DFT results

PBEsol gives W3Mo2Si10 (C2/m) a formation energy from the elements of -0.5 eV per atom. r2SCAN gives CdHgSeTe (P3m1) (biaxially strained by -1% in the (0001) plane) a lattice strain Δd/d$_{0}$ of the (0001) planes of 0.815 %. rigid-ion Morse (force field) predicts that SnGeSi$_{2}$O$_{8}$ (Immm) ([001], [100] shear strain component = +4.5%) has a strain energy per atom of -5.005 meV atom⁻¹ and a stress in shear of 0.239 GPa. PBEsol predicts that Sr$_{3}$Ga$_{3}$Si$_{2}$TaO$_{14}$ (P321) has an a-axis length of 8.283 Å, a lattice constant c of 5.067 Å, a D$_{calc}$ of 5.147 g/cm^3 and an average nearest-neighbor distance ⟨d$_{NN}$⟩ of 1.838 Å. Experiment gives Sr3Ga3Si2TaO14 (P321) a = 8.293, c = 5.078 Å (diffraction) and a density of 5.12 g/cm³ (langasite type, single crystal, 298 K). r2SCAN predicts that NbW$_{2}$MoSi$_{8}$ (Cmmm) (biaxially strained by +1.5% in the (100) plane) has a strain energy per atom of 10.20 meV atom⁻¹ and a half-trace of the in-plane stress tensor (compression negative) of 7.814 GPa. r2SCAN gives NaNbOH3 (P-1) a density of electronic states g(E) within roughly 0.4 eV on either side of the Fermi level of 0.135 states/eV per atom. PET-OMAD-S (machine-learned potential) gives Ga$_{2}$BP$_{2}$Sb (P3m1) a formation energy from the elements of 0.1 eV per atom. LDA predicts that In$_{3}$P$_{2}$Sb (P3m1) (biaxially strained by -2% in the (0001) plane) has a volume of 27 Å³ per atom. rVV10 gives ZrSi$_{2}$C$_{3}$ (P3m1) a density of electronic states g(E) within roughly 0.2 eV on either side of the Fermi level of 0.334 states/eV per atom. PBE gives Mn$_{3}$Fe$_{3}$Sn$_{2}$ (P4mm) a density of electronic states g(E) within roughly 0.2 eV on either side of the Fermi level of 0.648 states/eV per atom, a DOS spin polarization near E$_{F}$ of 18.30 % and a maximum local spin moment of 2.191 Bohr magnetons. PBEsol predicts that anatase-type ZrO$_{2}$ (-0.75% [001] uniaxial strain) has a mean lateral strain ε$_{lat}$ of 0.243 %. MACE-MPA-0 (machine-learned potential) gives La$_{2}$GaAlO$_{6}$ (P4/mmm) a min. optical phonon freq. at Γ (imag. as negative) of 62.34 cm⁻¹. r2SCAN predicts that SrPbTi$_{2}$O$_{6}$ (P4/mmm) (biaxially strained by +0.75% in the (001) plane) has a lattice strain Δd/d$_{0}$ of the (001) planes of -0.517 %. PBEsol gives TiTaNbSi3 (I4mm) a volume of 16 Å³ per atom. RPBE gives Ni2InSb (Pmn21) (-4.5% uniaxial strain along [001]) a density of electronic states g(E) within roughly 0.2 eV on either side of the Fermi level of 0.552 states/eV per atom, a strain energy per atom of 4.751 meV atom⁻¹ and an axial stress under uniaxial loading (tensile positive) of -1.491 GPa. PBEsol predicts that MnCoTi$_{2}$O$_{6}$ (R3) has a density of electronic states g(E) within roughly 0.2 eV on either side of the Fermi level of 0.389 states/eV per atom, a DOS spin polarization near E$_{F}$ of 96.93 % and a maximum local spin moment of 3.701 Bohr magnetons. PET-OMAD-S (machine-learned potential) predicts that W$_{3}$Ta (P2/m) has an arithmetic mean of the Voigt and Reuss shear moduli of 98.44 GPa, a modulus of elasticity (Hill average) of 262.7 GPa, a Poisson's ratio (Hill) of 0.334, a speed of sound (longitudinal, polycrystalline) of 4.577 km s⁻¹, a shear sound speed (polycrystalline) of 2.284 km s⁻¹ and a Θ$_{D}$ (elastic) of 302.0 K. PBE+D3(BJ) predicts that WMoS$_{3}$Te (P3m1) has an a-axis length of 3.232 Å, a lattice constant c of 12.45 Å, a D$_{calc}$ of 7.427 g/cm^3, an average nearest-neighbor distance ⟨d$_{NN}$⟩ of 2.462 Å, a smallest first-neighbour distance of tellurium of 2.705 Å and a maximum distance from Te to its first-shell neighbors of 2.705 Å. r2SCAN predicts that InGaAlAs$_{3}$ (P3m1) has a volume of 25 Å³ per atom. PBE+U predicts that Sr$_{3}$FeVO$_{7}$ (I4mm) has a formation energy from the elements of -2.7 eV per atom. LDA gives Ca$_{6}$BiSiN$_{2}$ (Fm-3m) a min. optical phonon freq. at Γ (imag. as negative) of 57.63 cm⁻¹. EAM (force field) predicts that Fe$_{3}$Co$_{4}$Pt$_{5}$ (Pmmm) (remark: without LO-TO splitting) has an ω$_{max}$(Γ) of 259 cm⁻¹. PET-OMat-S (machine-learned potential) gives Ga3Al3As5Bi (P3m1) an arithmetic mean of the Voigt and Reuss shear moduli of 32.29 GPa, a modulus of elasticity (Hill average) of 81.24 GPa, an elastic modulus C$_{11}$ of 100.6 GPa, an elastic modulus C$_{12}$ of 33.15 GPa, an elastic modulus C$_{13}$ of 30.78 GPa and an elastic modulus C$_{33}$ of 113.4 GPa. PBEsol predicts that alpha-Co (P6$_{3}$/mmc) (at 10 GPa) has a relative volume change of -3.603 %. PBEsol gives PdNi$_{3}$SiGe$_{3}$ (Pm) a density of electronic states g(E) within roughly 0.2 eV on either side of the Fermi level of 0.295 states/eV per atom. LDA gives Na3As-type Na$_{3}$Sb a K$_{0}$ of 23 GPa. PBE gives CaMnF$_{4}$ (I4/mcm) (biaxially strained by +1.2% in the (001) plane) a min. optical phonon freq. at Γ (imag. as negative) of -73.65 cm⁻¹. PBE predicts that Ti$_{3}$NbO$_{8}$ (P2/m) (biaxially strained by +1.5% in the (100) plane) has a maximum distance from O to its first-shell neighbors of 2.089 Å and a lattice strain Δd/d$_{0}$ of the (100) planes of -1.791 %. GW (G0W0 from PBE) gives GeSiO$_{4}$ (Cmmm) (+2.4% [100] uniaxial strain, lateral dimensions fixed) a computed E$_{g}$ of 4.8 eV. PBE predicts that Ba$_{3}$Ti$_{2}$SnO$_{9}$ (P4/mmm) (at 8 GPa) has a volume of 13 Å³ per atom. HSEsol gives geikielite (MgTiO$_{3}$) (R-3) a computed E$_{g}$ of 5.2 eV. In experiments on it, the band gap is 3.7 eV (298 K). SevenNet-0 (machine-learned potential) predicts that Ni$_{3}$Sn$_{2}$Bi$_{2}$ (Cm) (-1% [100] uniaxial strain) has a strain energy per atom of 0.333 meV atom⁻¹ and an axial stress under uniaxial loading (tensile positive) of -0.551 GPa.